Mg3BeAl8O16 (P63mc): calculated and measured properties

Density
- calculated, r2SCAN meta-GGA: 3.59 g/cm³
- measured: 3.579 g/cm³ (taaffeite, single crystal, calculated from X-ray cell)
- measured: 3.61 g/cm³ (taaffeite, mean specific gravity of gem material)

Volume
- calculated, r2SCAN meta-GGA: 9.14 Å³/atom
- measured: 9.17 Å³/atom (diffraction)